Calculated properties

magnesium zinc oxide MgZnO2 (R3m) by HSE06@PBE -> theoretical smallest direct gap 3.456 eV [observed: MgZnO2 (alloy, P63mc): band gap = 4.5 eV (film)]
barium aluminum gallium oxide Ba4AlGa3O10 (Fmm2) by DFT (r2SCAN) -> theoretical smallest direct gap 1.395 eV
BaCaC4N4S4 (C2) by SCAN -> theoretical smallest direct gap 3.990 eV
calcium bismuth sulfide CaBiS3 (C2/m), on the lattice of CaBiSe3 by HISS+SOC -> theoretical smallest direct gap 2.023 eV
SnSi7 (P-4m2), +2.4% biaxial strain in the (001) plane, other dimensions held by DFT (PBEsol) -> theoretical smallest direct gap 0.289 eV
W3MoS5Se3 (P3m1) by DFT (LDA) -> theoretical smallest direct gap 1.184 eV
GaAl3N2P2 (P3m1) by HISS+SOC -> theoretical smallest direct gap 0.517 eV
Ti4Ni4In2BiSb (I-4) by HSEsol -> theoretical smallest direct gap 0.576 eV
barium hafnium oxide Ba6HfO8 (Fm-3m) by hybrid DFT (HSE06) -> theoretical smallest direct gap 3.835 eV
Ga6P2As3Sb (P-4m2) by hybrid DFT (HSE06) -> theoretical smallest direct gap 1.259 eV
Li2TiI6 (R-3), on the lattice of Li2HfI6 by RS-DDH -> theoretical smallest direct gap 2.211 eV
ScGaAl2N4 (P-42m), +0.5% biaxial strain in the (001) plane by hybrid DFT (HSE06) -> theoretical smallest direct gap 4.649 eV
LaWN3 (lanthanum tungsten nitride) (Pmc2_1), on the lattice of YWN3 by HISS -> theoretical smallest direct gap 3.179 eV [observed: unstrained LaWN3 (R3c): smallest direct gap = 2.2 eV (powder)]
KTe (dipotassium ditelluride) (Pbam), -0.8% biaxial strain in the (001) plane by DFT (PBEsol) -> theoretical smallest direct gap 0.909 eV
RbGeSbI6 (P312) by TPSSh -> theoretical smallest direct gap 3.061 eV
SrGa2O4 (Pnma) by DFT (PBEsol) -> theoretical smallest direct gap 2.889 eV
K2SCl6 (Fm-3m) by hybrid DFT (HSE06) -> theoretical smallest direct gap 3.165 eV
C2BiO3 (C2/m), -1.6% biaxial strain in the (100) plane by HSE06+D3 -> theoretical smallest direct gap 3.830 eV, energy relative to the unstrained cell 3.874 meV/atom, mean in-plane stress, positive in tension -2.490 GPa
wurtzite magnesium telluride (P6_3mc), -3% uniaxial strain along [11-20], other dimensions held by DD-PBE0 -> theoretical smallest direct gap 3.705 eV [observed: unstrained MgTe (β, wurtzite, P63mc): band gap = 3.49 eV (direct)]
sodium bismuth tantalum oxide NaBi2TaO6 (R3), +3% biaxial strain in the (10-10) plane by HSEsol -> theoretical smallest direct gap 4.213 eV
wurtzite zinc oxide (P6_3mc), +3% shear strain between [1-100] and [11-20] by DD-r²SCANH -> theoretical smallest direct gap 3.234 eV [observed: unstrained ZnO (P63mc): band gap = 3.37 eV (300 K)]
CsRbAl2S4 (C2), -2% uniaxial strain along [010] by vdW-DF3-opt1 -> theoretical smallest direct gap 3.229 eV
TeO2 (tellurium dioxide) (Fdd2), +4.5% shear strain between [100] and [010] by hybrid DFT (HSE06) -> theoretical smallest direct gap 5.120 eV, energy relative to the unstrained cell 11.27 meV/atom, shear stress 4.914 GPa [observed: unstrained TeO2 (alpha-TeO2 (paratellurite), P41212): smallest direct gap = 3.79 eV (powder, diffuse reflectance spectroscopy)]
macedonite (lead titanate), +0.75% shear strain between [001] and [100] by DD-RSH-CAM -> theoretical smallest direct gap 4.433 eV
BiNbO4 (bismuth niobate) (Cmc2_1) by HISS -> theoretical smallest direct gap 4.530 eV, hole mass (harmonic mean over directions) 2.455 m_e [observed: BiNbO4 (P-1): band gap = 3.36 eV (powder, diffuse reflectance)]
Al3P2As (Imm2), +1.6% biaxial strain in the (001) plane, other dimensions held by rMGGAC -> theoretical smallest direct gap 2.370 eV
YCd2PO6 (R-3) by hybrid DFT (HSE06) -> theoretical smallest direct gap 3.614 eV
potassium cadmium zirconium oxide K2CdZrO4 (I-4) by DD-r²SCANH -> theoretical smallest direct gap 6.337 eV
rubidium rhodium telluride RbRhTe2 (R-3m), on the lattice of KRhTe2 by PBEsol0 -> theoretical smallest direct gap 1.906 eV
MoO3 (molybdenum trioxide) (P6_3), -2.4% biaxial strain in the (10-10) plane by HLE16 -> theoretical smallest direct gap 2.364 eV [observed: MoO3 (orthorhombic alpha-MoO3, Pnma): smallest direct gap = 3.2 eV (nanostructure, diffuse reflectance spectroscopy)]
gallium aluminum arsenide GaAl2As3 (Imm2) by DFT (r2SCAN) -> theoretical smallest direct gap 1.987 eV
Al2PSb (P-4m2), -1% biaxial strain in the (110) plane by DFT (r2SCAN) -> theoretical smallest direct gap 0.886 eV